NOV16 (No. 65) by PET-OMAD-S (machine-learned potential) -> volume per atom 12 Å³ per atom
HfSe3 (No. 11) by r2SCAN+D3(BJ) -> volume per atom 24 Å³ per atom
CHf2 (No. 164) by HSE06 -> volume per atom 17 Å³ per atom
Co2Ir5RhZr8 (No. 8) by r2SCAN+rVV10 -> volume per atom 18 Å³ per atom
wurtzite InP (No. 186) by PET-OMat-S+D3(BJ) (machine-learned potential) -> volume per atom 26 Å³ per atom; vs expt.: InP (F-43m): volume 25.03 Å³/atom (diffraction)
CdCl4Na2 (No. 65) by LDA -> volume per atom 23 Å³ per atom
Ni2O4Sn (No. 227) by rigid-ion Morse (force field) -> volume per atom 11 Å³ per atom
B4AlSbP2As2 (Imm2) by BEEF-vdW -> volume per atom 15 Å³ per atom
orthorhombic Al6Mn by r²SCAN -> volume per atom 15 Å³ per atom
CsRb3Se12 (P1) by HSE06 -> volume per atom 36 Å³ per atom
AlCuPd2 (No. 139) by PET-MAD-S 1.6 (machine-learned potential) -> volume per atom 14 Å³ per atom
MgO4Zn3 (No. 11) by r2SCAN+D3(BJ) -> volume per atom 9 Å³ per atom
AlCu2Pt (No. 119) by SevenNet-l3i5 (machine-learned potential) -> volume per atom 13 Å³ per atom
Rb8SeSTe2 (P2/m) by r²SCAN -> volume per atom 47 Å³ per atom
Sc6BiO12 (R-3) by r2SCAN+D3(BJ)-ATM -> volume per atom 12 Å³ per atom
AlAsCdSe (No. 160) by r²SCAN -> volume per atom 25 Å³ per atom
tetragonal CaO3Ti (No. 140) by r²SCAN -> volume per atom 11 Å³ per atom; vs expt.: volume 11.76 Å³/atom (298 K, diffraction)
La3N3Ni2Sb2 (No. 139) by HSE03 -> volume per atom 18 Å³ per atom
Hf4Pd2AgAu5 (I4mm) by MACE-MPA-0 (machine-learned potential) -> volume per atom 18 Å³ per atom
CoPt5 (Cmmm) by r²SCAN -> volume per atom 15 Å³ per atom
Ba2PSbSn (No. 11) by PBEsol -> volume per atom 36 Å³ per atom
Ba2CaLi4P4Sr (No. 12) by r²SCAN -> volume per atom 23 Å³ per atom
Co5CuTi6 (No. 71) by r²SCAN -> volume per atom 14 Å³ per atom
K2ScTe8Y (No. 89) by HSE06 -> volume per atom 33 Å³ per atom